Calculated properties

formula	symmetry	system	functional	result	experimental value
PbBrF	P4/nmm, No. 129	-	MS2	volume 22 Å³ per atom	volume = 22.10 Å³/atom (diffraction)
zinc blende GaN	F4̄3m, No. 216	-	BEEF-vdW	calculated least direct gap 1.55 eV	band gap = 3.28 eV
Fe₂BP₃O₁₂	P6₃/m, No. 176	-	PBE+U	formation energy -2.4 eV per atom	-
YAH (YAlO₃)	-	based on the r2SCAN crystal structure	G₀W₀@r²SCAN	calculated least direct gap 6.58 eV	-
orthorhombic PdS₂	Pbca, No. 61	based on the r2SCAN crystal structure	PBE0	calculated band gap 1.9 eV	band gap = 0.7 eV
KNb₃O₈	Cmcm, No. 63	-	vdW-DF3-opt2	calculated band gap 2.6 eV	optical gap = 3.7 eV (at an unstated temperature, on a powder)
Mn₃O₄	I4₁/amd, No. 141	-	vdW-DF2	isotropic shear modulus 44.4 GPa; isotropic Young's modulus 118 GPa; isotropic Poisson's ratio 0.325; elastic constant C11 235 GPa; elastic constant C12 79.7 GPa; elastic constant C13 79.6 GPa	-
scheelite-type BaWO₄	I4₁/a, No. 88	-	SCAN	volume 17 Å³ per atom	-